Calculated properties

DFT-LDA gives InAlAsBi [P3m1, no. 156] (remark: without LO-TO splitting) a highest optical phonon frequency at Γ of 289 cm-1. r2SCAN meta-GGA predicts that Hf3TiO8 [P2/m, no. 10] (external pressure of 3 GPa) has a longest Hf bond length in the first coordination shell of 2.071 Å and a ΔV/V of -1.252 %. MACE-MPA-0 (machine-learned potential) gives wurtzite AlSb [P6_3mc, no. 186] (-1.2% (0001) biaxial strain) an atomic volume of 29.5 Å^3/atom. In experiments on unstrained AlSb (F-43m), the volume is 28.86 Å³/atom (diffraction). DFT (PBEsol) predicts that CO2 [Fddd] has a m_h* (harmonic average over directions) of 1.206 m0. DFT (PBEsol) predicts that CoFe [Cmmm, no. 65] has a formation energy per atom of 0.01 eV/atom. EAM (force field) predicts that Ni3Au [Pm-3m] has a softest optical mode frequency at q = 0 (negative if unstable) of 132.6 cm-1. DFT (PBE) predicts that W4S3Se5 [P3m1, no. 156] (P3m1 ordered phase, 15% dissimilar pairs) has a theoretical band gap of 0.40 eV. SCAN gives a sheet of TiSnS4 (+2% biaxial strain in its plane) an electron affinity (EA) of 6.47 eV. r2SCAN meta-GGA gives SnSi4Ge5 [I-4, no. 82] (ε_[001] = +0.5%, uniaxial) a m_h* (harmonic average over directions) of 0.138 m0, an energy relative to the unstrained structure of 0.164 meV per atom and an applied uniaxial stress (σ > 0 for tension) of 0.549 GPa. PBE0@PBE predicts that HfSnO4 [Cmmm] has a theoretical E_g (direct) of 4.918 eV. DFT (PBEsol) gives CSi3O8 [C2, no. 5] (remark: doubtful) a m_h* (harmonic average over directions) of 2.181 m0. PBE+D3(BJ) predicts that Ba2H3NO6 [P-62m, no. 189] has a theoretical E_g (direct) of 2.823 eV. MACE-MPA-0 (machine-learned potential) gives MnFePtNi [Pmmm, no. 47] an atomic volume of 13.1 Å^3/atom. HSE06 hybrid DFT predicts that MnTe [I-4m2, no. 119] has a theoretical band gap of 2.71 eV. Measurements on MnTe (NiAs type, P63/mmc) find a band gap of 1.27 eV. DFT (PBEsol) predicts that InGaPAs [P-4m2, no. 115] (-0.75% (001) biaxial strain) has an atomic volume of 23.8 Å^3/atom. MACE-MPA-0 (machine-learned potential) predicts that SnZnO2 [P4/mmm, no. 123] has a softest optical mode frequency at q = 0 (negative if unstable) of -244.4 cm-1. DFT-LDA predicts that In2SbBi [P4mm, no. 99] has a DOS near E_F (about ±0.2 eV) of 0.223 states/eV per atom and a mean carrier speed at the Fermi energy of 6.597 10⁵ m/s. SevenNet-l3i5 (machine-learned potential) gives Ba3Ti2SnO9 [Cmm2, no. 35] (ε_[010] = +2.4%, uniaxial) an atomic volume of 14.0 Å^3/atom. r2SCAN+D3(BJ) predicts that CdZnO2 [P3m1] (at 5 GPa) has a theoretical E_g (direct) of 0.387 eV. DFT (PBEsol) predicts that Al2Ru [P-3m1, no. 164] (keeping the Al2Cu lattice) has a softest optical mode frequency at q = 0 (negative if unstable) of 179.9 cm-1. DFT (PBE) gives NiTi [P21/m] (-4.5% biaxial strain in the (010) plane) a DOS near E_F (about ±0.2 eV) of 0.852 states/eV per atom, a mean carrier speed at the Fermi energy of 1.859 10⁵ m/s, an energy relative to the unstrained structure of 36.34 meV per atom and a mean biaxial stress (tension positive) of -9.824 GPa. MS2 gives Ga3AlAs4 [Pmm2, no. 25] ((100) biaxial strain, ε_∥ = +2%, ε_⊥ = 0) an electron band mass of 0.06 m0. DFT (PBE) gives a 2D sheet of SnSe2 (ε_biax = -1.2% in plane) an energy relative to the unstrained structure of 3.029 meV per atom and an average in-plane stress σ_2D (+ tensile, − compressive) of -0.944 N/m. PET-OMAD-S (machine-learned potential) gives HfTiTaN3 [P3m1, no. 156] (remark: without LO-TO splitting) a highest optical phonon frequency at Γ of 584 cm-1.